According to PBEsol, Zr6CoAl2 [P-62m] (+3% uniaxial strain along [11-20]) (remark: doubtful: the k-mesh, or the interpolation on it, may be too coarse) has a density of states N(E) averaged over approximately E$_{F}$ ± 0.2 eV of 1.141 states/eV per atom.
At the revPBE level, RuCoH3 [Cmcm] (on the lattice of ZrCoH3) shows a density of states N(E) averaged over approximately E$_{F}$ ± 0.2 eV of 0.642 states/eV per atom, a spin polarization near the Fermi level of -60.58 % and a maximum local spin moment of 1.697 μB.
At the r²SCAN level, TiSiP$_{2}$I$_{2}$ [Pm, monoclinic] (2 GPa) shows a density of states N(E) averaged over approximately E$_{F}$ ± 0.2 eV of 0.263 states/eV per atom.
According to rVV10, NbWSe$_{3}$Te [P3m1, trigonal] has a density of states N(E) averaged over approximately E$_{F}$ ± 0.2 eV of 0.616 states/eV per atom.
At the r²SCAN level, NbAg3 [Pm-3m] (on the lattice of VAg3) shows a density of states N(E) averaged over approximately E$_{F}$ ± 0.2 eV of 2.050 states/eV per atom and an average band velocity magnitude at E$_{F}$ of 1.859 10⁵ m/s.
At the RPBE level, Ba$_{2}$Ag$_{2}$CSe [P$\bar{6}$m2, hexagonal] (remark: doubtful) shows a density of states N(E) averaged over approximately E$_{F}$ ± 0.2 eV of 0.084 states/eV per atom.
According to PBE, B2 TiRu (uniaxial strain ∥ [110]: -2.4%) has a density of states N(E) averaged over approximately E$_{F}$ ± 0.2 eV of 0.257 states/eV per atom, an average band velocity magnitude at E$_{F}$ of 7.087 10⁵ m/s, an E$_{strained}$ − E$_{unstrained}$ of 7.037 meV per atom and a uniaxial stress (+ tensile, − compressive) of -6.205 GPa.
At the RPBE level, Ta$_{2}$SiGe$_{3}$ [Amm2, orthorhombic] shows a density of states N(E) averaged over approximately E$_{F}$ ± 0.2 eV of 0.292 states/eV per atom.
According to PBE, DyScTe$_{2}$ (dysprosium scandium telluride) [R$\bar{3}$m, rhombohedral] has a density of states N(E) averaged over approximately E$_{F}$ ± 0.2 eV of 4.310 states/eV per atom, an average band velocity magnitude at E$_{F}$ of 0.613 10⁵ m/s, a spin polarization near the Fermi level of -88.23 % and a maximum local spin moment of 4.493 μB.
According to PBE+D2, Sr$_{2}$MnFeO$_{6}$ (strontium manganese iron oxide) [P4/mmm, tetragonal] (ε$_{biax}$ = +1.6% in the (100) plane) has a density of states N(E) averaged over approximately E$_{F}$ ± 0.2 eV of 0.223 states/eV per atom, a spin polarization near the Fermi level of 37.51 % and a maximum local spin moment of 2.838 μB.
At the LDA level, SrPd$_{2}$AsGe [I4mm, tetragonal] shows a density of states N(E) averaged over approximately E$_{F}$ ± 0.2 eV of 0.501 states/eV per atom.
At the PBE level, the Au-Ni-Sn compound AuNiSn$_{2}$ [P$\bar{6}$m2, hexagonal] (ε$_{biax}$ = -1.2% in the (0001) plane) shows a density of states N(E) averaged over approximately E$_{F}$ ± 0.2 eV of 0.403 states/eV per atom, an E$_{strained}$ − E$_{unstrained}$ of 2.471 meV per atom and a mean in-plane stress σ$_{∥}$ (positive = tensile) of -1.716 GPa.
According to vdW-DF, the Be-Re-Ga compound Be$_{4}$ReGa [F$\bar{4}$3m, cubic] (uniaxial strain ∥ [111]: +2%) has a density of states N(E) averaged over approximately E$_{F}$ ± 0.2 eV of 0.526 states/eV per atom.
According to LDA, a two-dimensional crystal of TeMoO$_{6}$ (remark: doubtful) has a density of states N(E) averaged over approximately E$_{F}$ ± 0.2 eV of 0.229 states/eV per atom.
According to LDA, a two-dimensional crystal of palladium dibromide has a density of states N(E) averaged over approximately E$_{F}$ ± 0.2 eV of 1.821 states/eV per atom.
According to r²SCAN, a two-dimensional crystal of HfTaSe$_{2}$Te$_{2}$ has a density of states N(E) averaged over approximately E$_{F}$ ± 0.2 eV of 0.437 states/eV per atom.
According to r²SCAN, LiCo$_{2}$GaO$_{4}$ (lithium cobalt gallium oxide) [C2/m, monoclinic] (remark: doubtful) has a density of states N(E) averaged over approximately E$_{F}$ ± 0.2 eV of 0.041 states/eV per atom.
According to PBE, PdNi3Ge4 [Pm] has a density of states N(E) averaged over approximately E$_{F}$ ± 0.2 eV of 0.318 states/eV per atom.
According to r²SCAN, the Mn-Co-Ni compound MnCoNi$_{2}$ [F$\bar{4}$3m, cubic] has a density of states N(E) averaged over approximately E$_{F}$ ± 0.2 eV of 0.910 states/eV per atom, an average band velocity magnitude at E$_{F}$ of 2.449 10⁵ m/s, a spin polarization near the Fermi level of -70.02 % and a maximum local spin moment of 3.476 μB.
According to optB88-vdW, Hf3Nb3C4 [P3m1] has a density of states N(E) averaged over approximately E$_{F}$ ± 0.2 eV of 0.511 states/eV per atom.
At the PBEsol level, SnCa2PCl3 [P4/mmm] (remark: doubtful: the k-mesh, or the interpolation on it, may be too coarse) shows a density of states N(E) averaged over approximately E$_{F}$ ± 0.2 eV of 0.129 states/eV per atom.
At the PBE level, HgSiBi2 [P3m1] shows a density of states N(E) averaged over approximately E$_{F}$ ± 0.2 eV of 0.505 states/eV per atom and an average band velocity magnitude at E$_{F}$ of 4.537 10⁵ m/s.
At the LDA level, PtPdSi$_{2}$ (platinum palladium silicide) [P2$_{1}$/m, monoclinic] (ε$_{biax}$ = -3% in the (001) plane) shows a density of states N(E) averaged over approximately E$_{F}$ ± 0.2 eV of 0.260 states/eV per atom.
According to PBE, PtNi$_{3}$Ti$_{2}$Si$_{2}$ (platinum nickel titanium silicide) [Pm, monoclinic] (uniaxial ε_[001] = +2.4%, ε$_{⊥}$ = 0) has a density of states N(E) averaged over approximately E$_{F}$ ± 0.2 eV of 0.467 states/eV per atom, an E$_{strained}$ − E$_{unstrained}$ of 4.735 meV per atom and a uniaxial stress (+ tensile, − compressive) of 5.098 GPa.
According to PBEsol, the Cu-In compound CuIn$_{2}$ [Amm2, orthorhombic] has a density of states N(E) averaged over approximately E$_{F}$ ± 0.2 eV of 0.384 states/eV per atom.
According to r²SCAN, MoTiN [Pmn21] has a density of states N(E) averaged over approximately E$_{F}$ ± 0.2 eV of 0.514 states/eV per atom.
According to LAK, the Cr-Os-Hg-Zn compound CrOsHgZn [P4mm, tetragonal] (8 GPa) has a density of states N(E) averaged over approximately E$_{F}$ ± 0.2 eV of 0.642 states/eV per atom, an average band velocity magnitude at E$_{F}$ of 3.308 10⁵ m/s, a spin polarization near the Fermi level of 67.72 % and a maximum local spin moment of 3.509 μB.
According to revPBE, HfNbN$_{2}$ (hafnium niobium nitride) [P$\bar{6}$m2, hexagonal] has a density of states N(E) averaged over approximately E$_{F}$ ± 0.2 eV of 0.348 states/eV per atom and an average band velocity magnitude at E$_{F}$ of 4.557 10⁵ m/s.
According to vdW-DF, L10 NiPt has a density of states N(E) averaged over approximately E$_{F}$ ± 0.2 eV of 1.537 states/eV per atom, an average band velocity magnitude at E$_{F}$ of 3.147 10⁵ m/s, a spin polarization near the Fermi level of -61.67 % and a maximum local spin moment of 0.736 μB. When Ni0.5Pt0.5 (alloy, Fm-3m) is measured, the ordered moment is 0.28 μB (for Ni, magnetic diffuse neutron scattering).
At the PBE+D3(BJ) level, TaWS$_{2}$Se$_{2}$ [P3m1, trigonal] shows a density of states N(E) averaged over approximately E$_{F}$ ± 0.2 eV of 0.431 states/eV per atom.
According to optB88-vdW, high-temperature LaIr$_{2}$Si$_{2}$ (uniaxial strain ∥ [001]: +1%) (remark: doubtful) has a density of states N(E) averaged over approximately E$_{F}$ ± 0.2 eV of 0.599 states/eV per atom.
According to r2SCAN+rVV10, HfTiNb$_{2}$Si$_{4}$ (hafnium titanium niobium silicide) [Pmmm, orthorhombic] has a density of states N(E) averaged over approximately E$_{F}$ ± 0.2 eV of 0.473 states/eV per atom.